HSEsol run on α-Pt2Si finished: cell length a = 3.920 angstrom, lattice parameter c = 5.861 angstrom [experiment: a = 3.933, c = 5.91 Å (α, ZrH2 type, at 34 at.% Si)]
DFT (PBEsol) run on δ-CsPbI3 (Pnma) finished: cell length a = 10.410 angstrom, b lattice parameter = 4.758 angstrom, lattice parameter c = 17.652 angstrom [experiment: a = 10.45, b = 4.796, c = 17.76 Å (295 K, diffraction, on the paper's own axes)]
PBE0 run on NaYTe4O10 (P42/nbc) finished: cell length a = 9.028 angstrom, lattice parameter c = 13.407 angstrom [experiment: a = 8.934, c = 13.485 Å (298 K, diffraction)]
SCAN run on D022 Pt3V finished: cell length a = 3.826 angstrom, lattice parameter c = 7.867 angstrom [experiment: a = 3.86 Å (TiAl3 type (DO22))]